Task: estimate the HSE06 result for Cu3Sn [#194] (applied [1-100]–[11-20] shear of +2.25%).
Answer: calculated band gap 0.00 eV
In experiments on unstrained Cu3Sn (Cmcm), the band gap is 0 eV (metallic, no gap).

Q: What does PBEsol give for Br3Ca3P [#221]?
A: The calculated band gap is 1.50 eV.

Task: estimate the LDA (VWN) result for Ca2O6PtRu [#12].
Answer: calculated band gap 0.00 eV

Task: estimate the PBEsol result for Ca4Ni [Pm-3m].
Answer: calculated band gap 0.00 eV

Task: estimate the LDA result for NZn [#216].
Answer: calculated band gap 0.00 eV

Task: estimate the DD-r2SCANH result for AlTe [#160].
Answer: calculated band gap 1.70 eV

Q: What does v2-sregTM give for Al3Ru2 [#139] (applied [100]–[001] shear of +2.25%)?
A: The calculated band gap is 0.00 eV.

Q: What does HSE06 give for CuLaSe2 [#12]?
A: The calculated band gap is 2.26 eV.

Q: What does PBEsol give for Sc4C2SSe [P-6m2]?
A: The calculated band gap is 0.00 eV.

Q: What does Hartree-Fock give for AlAs2B2P [#44] (under uniaxial strain of -1% in the [010] direction)?
A: The calculated band gap is 6.92 eV.

Q: What does HSE06 give for Br4Cs2InK [#10] (P = 3 GPa)?
A: The calculated band gap is 3.50 eV.

Q: What does LDA give for AsIn4N2P [#6] (applied [010]–[001] shear of +4.5%)?
A: The calculated band gap is 0.00 eV.

Task: estimate the TM result for AgAl4Ni2Ru [#123].
Answer: calculated band gap 0.00 eV

Q: What does r2SCAN give for V2MoRu [Fm-3m]?
A: The calculated band gap is 0.00 eV.

Task: estimate the optB88-vdW result for F6NaRb2Tl [#148].
Answer: calculated band gap 3.76 eV

Q: What does TASK give for BiInS3 [#12]?
A: The calculated band gap is 2.15 eV.
Measurements on BiInS3 (Pnma) find a band gap of 1.3 eV (film, 500 nm, optical absorption).

Q: What does HSE06 give for NiPZn [#129]?
A: The calculated band gap is 0.00 eV.

Q: What does PBEsol give for O2Sn [#62] (at the lattice parameters of TiO2)?
A: The calculated band gap is 2.25 eV.
When unstrained O2Sn (rutile, P42/mnm) is measured, the band gap is 3.5 eV.

Task: estimate the HISS+SOC result for PtIrSi [P4/nmm].
Answer: calculated band gap 0.00 eV

Task: estimate the PBEsol result for AsBeCs [#129].
Answer: calculated band gap 0.69 eV

Q: What does rev-vdW-DF2 give for Mo3NbTaTi [#35]?
A: The calculated band gap is 0.00 eV.

Q: What does GAM give for Hg3Se7Zn4 [#146] (remark: doubtful: the gap is so narrow that the bands may be crossed or inverted)?
A: The calculated band gap is 0.14 eV.

Task: estimate the LAK result for ordered Mg0.25Hg0.75Te [#215].
Answer: calculated band gap 0.36 eV

Task: estimate the PBEsol result for AlCaCu2S4 [#121].
Answer: calculated band gap 0.00 eV